DFT results

cubic zirconium arsenide (Zr$_{4}$As$_{3}$) (I$\bar{4}$3d), Zr$_\text{i}$[0] center, in the zirconium-rich limit, using a cell of 28 atoms by PBEsol -> formation energy 4.9 eV
monoclinic Pb$_{3}$S$_{2}$Se (P2$_{1}$/m), (010) surface plane, 6.0-Å-thick slab by r2SCAN -> calculated smallest direct gap 1.947 eV
cubic FeAl$_{2}$ intermetallic (Fd$\bar{3}$m), Sn$_\text{Al}$ center (14-fold site), 1 out of 16 by PBEsol (remark: doubtful: the cells may be in different spin or electronic states, so their differences needn't come from the stated change) -> density of states within about 0.4 eV of the Fermi level 0.644 states/eV per atom, net spin moment of the cell 0.055 μB
GaAlS2Se (Cm), Cd substituting for Al, 1 in 6 by HSE06 -> calculated widest gap near the Fermi level 1.957 eV, calculated gap between filled and empty levels 0.717 eV, net spin moment of the cell 1 μB, largest spin moment on one atom 0.494 μB
tetragonal platinum silicide (Pt$_{4}$Si) (P4/nmm) by HSEsol (remark: doubtful) -> density of states within about 0.2 eV of the Fermi level 0.396 states/eV per atom
tetragonal Ti$_{2}$AlSn intermetallic (P4/mmm) by r²SCAN-L -> density of states within about 0.4 eV of the Fermi level 0.737 states/eV per atom
orthorhombic ZrNbO$_{4}$F (P222$_{1}$), Cl$_\text{O}$ center (next to 1 Nb), 1 out of 16 by r²SCAN+D3(BJ)-ATM (remark: doubtful) -> net spin moment of the cell 0.333 μB, largest spin moment on one atom 0.078 μB
orthorhombic cesium lithium copper bromide (CsLiCu$_{2}$Br$_{4}$) (I222), (010) surface plane, 12.5-Å-thick slab by HSE06 -> electron affinity 2.6 eV
tetragonal yttrium zirconium copper silicide (YZrCu$_{4}$Si$_{4}$) (P4/mmm), Fe$_\text{Cu}$ center, 25% Fe doping by PBEsol+DMFT -> largest lasting moment of a d shell in the paramagnet 0.881 μB, largest instantaneous moment of a d shell 1.814 μB
monoclinic Ru$_{3}$Pd$_{4}$ intermetallic (C2/m) by r2SCAN -> volume 14 Å³/atom
trigonal Pd$_{4}$Cu$_{3}$Al$_{2}$ intermetallic (P$\bar{3}$m1) by HSE06 (remark: doubtful: it includes the strain energy of another functional's geometry) -> formation energy -0.7 eV/atom
monoclinic Li$_{2}$MnTeO$_{6}$ (C2), (100) surface plane, 4.7-Å-thick slab by HISS -> largest spin moment on one atom 2.572 μB
orthorhombic TlCrO$_{2}$Cl$_{2}$ (Pmm2), freestanding sheet, number of layers: 1 by HSE06 -> calculated band gap 2.6 eV
trigonal ordered Sr$_{0.5}$Ca$_{0.5}$Si$_{2}$ (P$\bar{3}$m1), (11$\bar{2}$0) surface plane, 3.9-Å-thick slab by r2SCAN -> surface energy 0.8 J/m2
rhombohedral nickel gold arsenide (NiAu$_{3}$As$_{8}$) (R$\bar{3}$), Pd$_\text{Au}$ center, 16.7% Pd doping by HSE06 -> density of states within about 0.4 eV of the Fermi level 0.339 states/eV per atom
stannite-type Cu$_{2}$HgSnS$_{4}$, As$_\text{Sn}$ center, 1 out of 4 by HSE06 -> calculated widest gap near the Fermi level 0.391 eV; vs measured: undoped Cu2HgSnS4 (I-42m): optical gap 0.9 eV (at an unstated temperature)
Ag2In (Pnma) by optPBE-vdW (remark: doubtful: it includes the strain energy of another functional's geometry) -> formation energy 0.0 eV/atom
orthorhombic SrZnOTe (Cmc2$_{1}$), (100) surface plane, 10.6-Å-thick slab by r2SCAN -> electron affinity 2.4 eV
monoclinic manganese vanadium boride (Mn$_{7}$VB$_{8}$) (Cc), well-separated dopants by r2SCAN -> shortest distance between the two V atoms 5.089 Å
monoclinic magnesium zinc oxide (Mg$_{2}$Zn$_{5}$O$_{7}$) (Cm), V$_\text{O}$[0] center (site 5 of 7), 28-atom supercell, elemental reference states by MACE-MPA-0 (machine-learned potential) -> formation energy 4.3 eV
monoclinic Sb$_{2}$AsSe$_{2}$ (C2/m) by rev-vdW-DF2 -> volume 26 Å³/atom
Sc3NiZn2 (P4/mmm), (101) surface, 12.3 Å film by PBEsol -> work function 3.3 eV
trigonal palladium germanide (Pd$_{25}$Ge$_{9}$) (P$\bar{3}$), Pt$_\text{Pd}$ center (next to 3 Ge and 9 Pd), 1 out of 25 by r²SCAN+D3(BJ) -> substitution energy 0.2 eV
trigonal manganese hafnium arsenide (MnHfAs$_{2}$) (P$\bar{3}$m1) by PBEsol -> lattice constant a 3.677 Å, lattice constant c 11.94 Å
Cd3Zn2S3Te2 (Cm) by r2SCAN -> volume 26 Å³/atom
Hf2CrN3 (Immm), (010) surface, 8.9 Å film by PBEsol+DMFT -> calculated band gap 0.0 eV
tetragonal terbium cobalt carbide (TbCoC) (P4$_{2}$/mmc), V$_\text{Co}$[0] center, 24-atom supercell, elemental reference states by PBEsol -> formation energy 2.6 eV
Ba4SiGe (R-3m) by r²SCAN+D3(BJ)-ATM -> formation energy -0.5 eV/atom
GeSi4C2 (Cm), neutral Si vacancy (site 6 of 8), 42-atom cell, from the pure elements by SevenNet-l3i5 (machine-learned potential) (remark: doubtful: it relaxed to a cell whose proportions differ from the given one's by over 8%) -> formation energy -0.6 eV
tetragonal MgMnSn intermetallic (P4/nmm) by r2SCAN -> density of states within about 0.4 eV of the Fermi level 0.431 states/eV per atom, spin polarisation near the Fermi level -28.92 %, largest spin moment on one atom 4.063 μB
monoclinic NbW$_{3}$Se$_{5}$Te$_{3}$ (Cm) by r²SCAN+rVV10 -> lattice constant a 27.53 Å, lattice constant b 3.428 Å, lattice constant c 5.942 Å
cubic TiPdNiAl intermetallic (F$\bar{4}$3m), Ti$_\text{Ni}$[0] center, 32-atom supercell, elemental reference states by LDA (remark: doubtful: it includes the strain energy of another functional's geometry) -> formation energy 0.7 eV